formula  symmetry  method  G [GPa]  modulus of elasticity in tension [GPa]  experimental value
TaSiSe  #129  r2SCAN+rVV10  41  102  -
BaSrTiO4  #129  r²SCAN  67  170  -
MgHg2Cd8ReS12  #1  r2SCAN+rVV10  13  37  -
Ca7BeMn8Te8O48  #143  r2SCAN+U  56  143  -
ScGe4Te2  R-3m  r²SCAN  23  60  -
Na8Mg2In4SnGeTeSe4S11  #1  r²SCAN  10  26  -
ordered Ba0.75Sr0.25O  #166  r²SCAN  41  105  -
Zr6Ni7Sn6  #156  r²SCAN  71  180  -
BaCaNI  R3m  r²SCAN  22  56  -
Ni8Zn3Si13  #216  r²SCAN  63  168  -
NbSiO4  I41/amd  r²SCAN  87  230  -
ordered W1.5Mo1.5Al  #155  r²SCAN  141  357  -
BaBi2O4  #12  r2SCAN+rVV10  19  46  -
CsCdP  #63  r²SCAN  6  17  -
AgIn3Te2Se3  #1  r2SCAN+rVV10  14  37  -
Sc2Ge3Br12  #6  r2SCAN+rVV10  9  24  -
ZrFeSi2  #55  r²SCAN  102  247  -
Sr3Pt2  R-3  r2SCAN+rVV10  19  49  -
Th2Ta  I4/mcm  r²SCAN  17  48  -
NaSi2N3  #36  r²SCAN  125  311  -
Bi2Ge3Te6  #166  r2SCAN+D4  24  59  -
Ta2AlC MAX phase  #194  r²SCAN  129  321  shear modulus 121 GPa (polycrystal, experiment), Young's modulus 292 GPa (211 MAX phase)
RbBiTe2  #166  r²SCAN  16  40  -
Co2FeTl  #63  r²SCAN  46  122  -